Q: What does PBE+D3(BJ) give for a sheet of HfZrNbS6 (Cm) (1 layer)?
A: The cleavage energy Ecl is 0.47 J/m^2.

Q: What does PBEsol give for tetragonal barium titanate?
A: The average volume per atom is 13.0 Å3/atom.
In the lab, it shows a volume of 12.86 Å³/atom (diffraction).

Task: estimate the PBEsol result for an Y₂Al₃As₂(001) slab (C2/m, No. 12) (21.0 Å thick film).
Answer: density of states within about 0.2 eV of the Fermi energy 0.343 states/eV per atom

Q: What does SCAN give for Cs4NCl (P-43m)?
A: The calculated HOMO-LUMO gap is 0.000 eV.

Q: What does PBE give for a (110)-oriented film of indium arsenide (around 9 Å in thickness)?
A: The ionisation energy is 4.89 eV.

Q: What does LDA give for an IGZO(112̄0) slab (R3m, No. 160) (6.6 Å thick film)?
A: The ionisation energy is 6.59 eV.

Q: What does PBE+U give for Fe substituting for Zn in wurtzite zinc sulfide (P6₃mc, No. 186) (25% Fe-doped)?
A: The calculated HOMO-LUMO gap is 0.000 eV.

Task: estimate the GLLB-SC result for a wurtzite aluminum arsenide(112̄0) slab (8.0 Å thick film).
Answer: calculated band gap 2.98 eV
In experiments on bulk AlAs (zincblende, F-43m), the band gap is 2.15 eV (298 K).

Q: What does r2SCAN give for a (110) film of CoFe (about 10 Å thick)?
A: The magnetic moment per atom is 2.38 μ_B/atom.

Q: What does PET-OMat-S (machine-learned potential) give for CoCu (C2/m)?
A: The bulk modulus is 169 GPa.

Q: What does r2SCAN+rVV10 give for NbMoSe₂Te₂ (P6̄m2, No. 187) (remark: doubtful)?
A: The density of states within about 0.4 eV of the Fermi energy is 0.470 states/eV per atom.

Q: What does PBE+D3(BJ) give for chalcopyrite copper gallium diselenide (I4̄2d, No. 122)?
A: The calculated maximum bandgap in the neighbourhood of the Fermi energy is 0.298 eV and the calculated HOMO-LUMO gap is 0.298 eV.
Experimentally, it has a band gap of 1.68 eV (chalcopyrite).

Q: What does LDA give for rhombohedral tungsten disulfide?
A: The harmonic mean of the directional hole effective masses is 0.633 mₑ.
Measurements on WS2 (single layer, P63/mmc) find a hole mass of 0.4 m_e (monolayer, film, 110 K, ARPES).

Q: What does PBE give for the (100) surface of TiTaGe2Si2 (C2) (8.5 Å film)?
A: The density of states within about 0.2 eV of the Fermi energy is 0.617 states/eV per atom.

Q: What does r2SCAN give for a Ta₂NbC₃(001) slab (Immm, No. 71) (4.7 Å thick film)?
A: The work function is 4.15 eV.

Q: What does PET-MAD-S 1.6 (machine-learned potential) give for a neutral vacancy on the W sublattice in TaWS₄ (P6̄m2, No. 187) (24 atoms per supercell, pure elements as reference) (remark: doubtful: it includes the strain energy of another functional's geometry)?
A: The energy of formation is 5.61 eV.